formula & space group & system & expt. & functional & remark & V/N [A^3/atom] \\
\hline
HfMo5CN5 & P3m1, #156 & (11-20) biaxial strain, ε = -3% & - & r²SCAN & - & 10 \\
trigonal Te & P3121 & -0.75% biaxial strain in the (10-10) plane & unstrained Te (P3121): volume = 33.94 Å³/atom (diffraction) & PET-OMAD-S (machine-learned potential) & - & 32 \\
HfGeSi4O12 & C2, #5 & - & - & MACE-MPA-0+D3(BJ) (machine-learned potential) & - & 14 \\
CdZnSe2 & P3m1, #156 & - & - & r²SCAN & - & 26 \\
Cu2O & Pn-3m & - & volume = 12.96 Å³/atom (diffraction) & revPBE & - & 14 \\
Pt3PdSi4 & Pm, #6 & - & - & r²SCAN & - & 15 \\
InGaP2 & P3m1, #156 & (10-10) biaxial strain, ε = -1.5% & - & GFN1-xTB (tight binding) & - & 24 \\
Ti2SiGe & Pmma, #51 & (100) biaxial strain, ε = +3% & - & PET-MAD-S 1.6 (machine-learned potential) & doubtful: it relaxed to a cell whose proportions differ from the given one's by over 8% & 17 \\
TiZr2Al & R-3m, #166 & - & - & SevenNet-0 (machine-learned potential) & - & 20 \\
zinc-blende cadmium telluride & F-43m, #216 & - & volume = 34.01 Å³/atom (diffraction) & r²SCAN & - & 35 \\
TiPd2Mg & P4/mmm, #123 & - & - & GGA-PBE & - & 16 \\
mercury sulfide & P63mc, #186 & - & HgS (F-43m): volume = 25.05 Å³/atom (diffraction) & GGA-PBEsol & - & 26 \\
RuCo4Si10 & C2/m, #12 & -0.75% uniaxial deformation along [010] & - & PET-OMat-S (machine-learned potential) & - & 13 \\
TiNbCo4Al2 & P4/mmm, #123 & - & - & AM05 & - & 12 \\
Fe5Co2Pt2Pd & P4/mmm & - & - & GGA-PBEsol & - & 12 \\
T-lanthanum cuprate & I4/mmm, #139 & - & La2CuO4 (Cmce): volume = 13.63 Å³/atom (diffraction) & r²SCAN & - & 13 \\
TaMo2 & I4/mmm, #139 & - & - & PET-OMat-S (machine-learned potential) & - & 16 \\
InAl4P5 & R3m & -3% uniaxial strain along [0001] & - & GGA-PBEsol & - & 21 \\
TaMo & Cmmm, #65 & - & - & EAM (force field) & - & 17 \\
D023 Pd3In & - & - & - & PET-OMat-S (machine-learned potential) & - & 16 \\
bcc niobium & - & - & volume = 18.07 Å³/atom (diffraction) & GGA-PBE & - & 18 \\
wurtzite cadmium sulphide & P63mc, #186 & - & volume = 25.12 Å³/atom (diffraction) & MS2 & - & 25 \\
Si2GeC & P63mc, #186 & (0001) biaxial strain, ε = +1.5% & - & GGA-PBE & - & 16 \\
CaCN2 & R-3m & - & volume = 14.54 Å³/atom (diffraction) & GGA-PBE & - & 15 \\